trigonal ZnS (space group P3m1), -0.5% (10$\bar{1}$0) biaxial strain
functional: r²SCAN
mean atomic volume: 19.5 Å3/atom
expt.: unstrained ZnS (P63mc): volume = 19.81 Å³/atom (diffraction)